Simulation summary

CHGNet 0.3.0 (machine-learned potential) predicts that TiAu5 (space group Cmmm) (at 20 GPa) has an atomic volume of 15.9 Å3/atom. PBEsol on HSE06 bands + spin-orbit coupling predicts that InAlPAs (space group Pmm2, no. 25) (-3.6% biaxial strain in the (010) plane) has a direction-averaged μ$_{e}$ at room temperature of 288.7 cm2/V·s, an electron mobility (strain-plane average, 300 K) of 236.1 cm2/V·s, a mobility of electrons along the normal to the strained plane at room temperature of 393.9 cm2/V·s, an orientation-averaged mobility of holes at room temperature of 351.4 cm2/V·s, a ⟨μ$_{h}$⟩ in the strained plane (300 K) of 490.8 cm2/V·s and a μ$_{h}$ (300 K, perpendicular to the strained plane) of 72.68 cm2/V·s. PBEsol predicts that NaCaLaBr6 (space group P3) (-2.25% biaxial strain in the (11-20) plane, other dimensions held) (remark: without LO-TO splitting) has a top zone-centre optical mode of 167 cm-1. r²SCAN gives BiScS3 (space group P21/m) an average electron effective mass of 1.01 m₀. Experiment gives TiO2 (P42/mnm) a density of 4.24 g/cm³ (rutile, specific gravity of mineral) and a = 4.593, c = 2.961 Å (rutile). r²SCAN gives rutile (TiO$_{2}$) a density ρ of 4.230 g/cm^3, a ⟨d$_{NN}$⟩ of 1.952 Å, a lattice parameter a of 4.602 Å, a unit cell dimension c of 2.961 Å and a shortest interatomic distance involving Ti of 1.952 Å. PBEsol gives Zn$_{4}$TeSe$_{3}$ (space group P$\bar{4}$3m, no. 215) a bulk elastic modulus of 61 GPa. MACE-MPA-0 (machine-learned potential) predicts that ScMnRuSi$_{2}$ (space group I$\bar{4}$m2, no. 119) has a frequency of the highest optical mode at Γ in the computed cell of 433.4 cm-1 and an E$_{mix}$ (ref. ScMn$_{2}$Si$_{2}$ and ScRu$_{2}$Si$_{2}$, both I4/mmm) of -9.700 meV atom⁻¹. HSE03 gives Pd$_{3}$Cu (space group Pmmm, no. 47) a density of states within about 0.2 eV of the Fermi energy of 0.926 states/eV per atom and a mean Fermi velocity ⟨v$_{F}$⟩ of 3.352 10⁵ m/s. PBEsol+D3(BJ) gives CsAgHgSe$_{2}$ (space group I$\bar{4}$m2, no. 119) a formation enthalpy of -0.53 eV atom⁻¹. HSE06 gives MnBeZn$_{2}$O$_{4}$ (space group I$\bar{4}$2m, no. 121) (-1.6% uniaxial strain along [110]) an atomic volume of 10.6 Å3/atom. HSE06 gives Y$_{6}$InBiO$_{2}$ (space group Fm$\bar{3}$m, no. 225) (+1% uniaxial strain along [110], other dimensions held) a density of states within about 0.2 eV of the Fermi energy of 0.811 states/eV per atom, a strain energy per atom of 0.883 meV atom⁻¹ and a tension-positive uniaxial stress of 1.110 GPa. LDA gives Co$_{4}$Ni (space group I4/m, no. 87) (remark: doubtful: it includes the strain energy of another functional's geometry) a formation enthalpy of 0.05 eV atom⁻¹. PET-OMAD-S (machine-learned potential) gives Ag$_{4}$SnSb (space group C2/m, no. 12) a lowest zone-center optical phonon frequency (negative if imaginary) of 24.08 cm-1. r²SCAN predicts that PdAl$_{2}$ (space group Fm$\bar{3}$m, no. 225) has a calculated VBM–CBM gap of 0.00 eV. HSE06 gives Mg$_{3}$Sc$_{3}$Rh$_{2}$ (space group P$\bar{6}$2m, no. 189) a density of states within about 0.2 eV of the Fermi energy of 0.489 states/eV per atom. Experimentally, AgInTe2 (diamond-like, I-42d) has a longitudinal speed of sound of 3.159 km/s (ceramic, ultrasonic resonance interference) and a transverse speed of sound of 1.516 km/s (ceramic, ultrasonic resonance interference). vdW-DF-cx predicts that AgInTe$_{2}$ (space group R3m, no. 160) has a single-crystal elastic constant C13 of 28.52 GPa, a single-crystal elastic constant C33 of 58.50 GPa, a single-crystal elastic constant C44 of 9.10 GPa, a polycrystalline Poisson's ratio ν (Hill average) of 0.414, a polycrystalline longitudinal sound velocity of 3.027 km/s and an aggregate shear-wave velocity V$_{S}$ of 1.160 km/s. MS2 gives TaZr2TiN4 (space group Pmm2) a calculated VBM–CBM gap of 0.00 eV. PBEsol predicts that TiPS (space group Immm, no. 71) has an atomic volume of 14.8 Å3/atom. revTPSS gives PdNiAgSn (space group I$\bar{4}$m2, no. 119) (remark: doubtful: it includes the strain energy of another functional's geometry) a formation enthalpy of -0.27 eV atom⁻¹. OFR2 predicts that CaNbO3 (space group I4/mcm) has a density of states within about 0.4 eV of the Fermi energy of 0.313 states/eV per atom. HSE06 gives FrCsAt$_{2}$ (space group P4/mmm, no. 123) a calculated VBM–CBM gap of 3.54 eV. AM05 predicts that RhCuAs (space group F$\bar{4}$3m, no. 216) has a bulk elastic modulus of 164 GPa. AM05 predicts that Nb$_{2}$Pd (space group I4/mcm, no. 140) (remark: doubtful: the average over energy may be far from the value at the Fermi level itself, and can even change the other way) has a density of states within about 0.2 eV of the Fermi energy of 1.131 states/eV per atom. HSE06+D3(BJ) gives SmYO$_{2}$Br$_{2}$ (space group Imma, no. 74) (-1% biaxial strain in the (001) plane) a highest spin magnetic moment among all atomic sites of 4.905 μ_B.